Formula & Space group & Case & Functional & Remark & Result & lab value \\
\hline
Ga$_{8}$Te$_{3}$Se$_{3}$S$_{2}$ & No. 6 & - & SevenNet-l3i5+D3(BJ) (machine-learned potential) & - & lowest optical phonon at the zone centre (negative if imaginary) 14.54 cm⁻¹ & - \\
Ti$_{3}$GeO$_{8}$ & No. 65 & lattice fixed to that of Sn$_{3}$GeO$_{8}$ & MACE-MPA-0+D3(BJ) (machine-learned potential) & - & lowest optical phonon at the zone centre (negative if imaginary) -226.6 cm⁻¹ & - \\
ordered Sn$_{0.5}$Ge$_{0.5}$ & No. 12 & biaxially strained by +2.25% in the (001) plane, cell otherwise fixed & PET-OMAD-S (machine-learned potential) & without LO-TO splitting & highest zone-center phonon frequency 149 cm-1 & - \\
ZrTiSr$_{2}$O$_{6}$ & No. 123 & at 6 GPa & GGA-PBEsol & - & lattice constant a 3.988 Å; lattice constant c 7.911 Å; density 5.414 g/cm³; mean distance to the nearest neighbour 2.111 Å; shortest distance from Sr to its first shell of neighbours 2.736 Å; longest distance from Sr to its first shell of neighbours 2.883 Å & - \\
tetragonal LaC$_{2}$ & No. 139 & at 6 GPa & SevenNet-0 (machine-learned potential) & without LO-TO splitting & highest zone-center phonon frequency 1674 cm-1 & - \\
Mg2BiSb3O12 & Cmm2 & - & LDA & - & calculated band gap 0.60 eV & - \\
GePb$_{4}$C$_{5}$ & No. 160 & - & WC & - & density of states within about 0.2 eV of the Fermi level 0.287 states/eV per atom & - \\
Zn$_{5}$CuO$_{6}$ & No. 157 & - & MACE-MPA-0 (machine-learned potential) & without LO-TO splitting & highest zone-center phonon frequency 493 cm-1 & - \\
Bi2SSeTe & P21/m & - & revPBE+D3(BJ) & doubtful: it includes the strain energy of another functional's geometry & energy relative to the R3m order with 100% unlike pairs 6.517 meV/atom & - \\
MoSeS & No. 187 & - & RPBE & - & hole mass (harmonic mean over directions) 0.876 m_e & - \\
BiSbSTe$_{2}$ & - & isolated sheet, biaxial strain ε$_{∥}$ = +0.5% & GGA-PBE & doubtful: the k-points may have missed a band edge, or a crossing of bands & ionization energy 5.27 eV & - \\
monoclinic HfO$_{2}$ & - & - & GW (G0W0@PBE) & - & calculated smallest direct gap 5.586 eV & smallest direct gap = 5.61 eV (monoclinic, powder, 300 K, diffuse reflectance) \\
TaWHf$_{2}$O$_{8}$ & No. 65 & - & GGA-PBEsol & doubtful & density of states within about 0.4 eV of the Fermi level 0.499 states/eV per atom & - \\
CsH$_{2}$PO$_{4}$ & No. 4 & biaxially strained by -2.4% in the (001) plane, cell otherwise fixed & PET-OMat-S (machine-learned potential) & - & energy relative to the unstrained cell 3.890 meV/atom; mean in-plane stress, positive in tension -1.793 GPa & - \\
ordered Cd$_{0.2}$Zn$_{0.8}$Se & No. 119 & biaxially strained by -3% in the (100) plane, cell otherwise fixed & PBE+D3 & - & hole mass (harmonic mean over directions) 0.236 m_e; energy relative to the unstrained cell 20.53 meV/atom; mean in-plane stress, positive in tension -4.848 GPa & - \\
La$_{2}$GeSiO$_{7}$ & No. 8 & lattice fixed to that of In$_{2}$GeSiO$_{7}$ & GGA-PBEsol & - & lowest optical phonon at the zone centre (negative if imaginary) -48.78 cm⁻¹; mean electronic relative permittivity 4.000; long-wavelength refractive index (mean over directions) 2.000 & - \\
Ge$_{3}$C$_{2}$ & No. 44 & at 8 GPa & rev-vdW-DF2 & - & density of states within about 0.2 eV of the Fermi level 0.136 states/eV per atom & - \\
GaAl & P-3m1 & +3.6% biaxial strain in the (0001) plane, other dimensions held & LDA & - & calculated band gap 0.00 eV & - \\
Pb$_{2}$Fe & No. 136 & - & r²SCAN & - & net magnetic moment 0.63 μB/atom & - \\
Ta$_{3}$Hf$_{3}$BC$_{5}$ & No. 8 & ε$_{biax}$ = -1.6% in the (001) plane & GGA-PBE & - & calculated band gap 0.00 eV & - \\
Hf2Zr3S7Se3 & P3m1 & -3% biaxial strain in the (0001) plane & rev-vdW-DF2 & - & strain normal to the (0001) plane 1.260 % & - \\
WTe2 & - & sheet, +0.75% biaxial strain in its plane & PBE+SOC & - & calculated smallest direct gap 0.663 eV & - \\
Ga$_{4}$P$_{2}$AsSb & No. 160 & - & GFN1-xTB (tight binding) & - & lowest optical phonon at the zone centre (negative if imaginary) 27.12 cm⁻¹ & - \\
BeGeCTe & No. 24 & ε$_{biax}$ = +3% in the (010) plane & GGA-PBEsol & - & lattice constant a 5.055 Å; lattice constant b 4.794 Å; lattice constant c 11.21 Å; density 5.410 g/cm³; mean distance to the nearest neighbour 2.087 Å; shortest distance from Te to its first shell of neighbours 2.593 Å & - \\
shandite-type In$_{2}$Ni$_{3}$S$_{2}$ & - & - & PET-OMat-S (machine-learned potential) & - & volume 16.4 Å³/atom & - \\
FeCoB2 & I-4m2 & - & MACE-MPA-0 (machine-learned potential) & - & volume 7.8 Å³/atom & - \\
ordered SnSe$_{0.5}$Te$_{1.5}$ & No. 187 & - & rev-vdW-DF2 & - & density 6.493 g/cm³; mean distance to the nearest neighbour 3.010 Å; lattice constant a 4.103 Å; lattice constant c 24.52 Å; mean distance from the Sn site to its 6 nearest neighbours 3.026 Å & - \\
HfSnS2Se2 & - & sheet & LDA & - & work function 6.15 eV & - \\
SnNiMn$_{5}$Ge & No. 38 & - & BLYP & - & calculated band gap 0.00 eV & - \\
ordered Al$_{0.75}$In$_{0.25}$N & No. 139 & under uniaxial strain of -1.2% in the [001] direction & SevenNet-l3i5 (machine-learned potential) & - & energy relative to the unstrained cell 1.118 meV/atom; uniaxial stress, positive in tension -3.100 GPa & - \\
Mg2Sn3O5 & Imm2 & - & SevenNet-0 (machine-learned potential) & - & lowest optical phonon at the zone centre (negative if imaginary) -38.58 cm⁻¹ & - \\
SnSi$_{2}$Ge$_{3}$ & No. 156 & under uniaxial strain of +1% in the [0001] direction & GFN1-xTB (tight binding) & - & volume 24.7 Å³/atom & - \\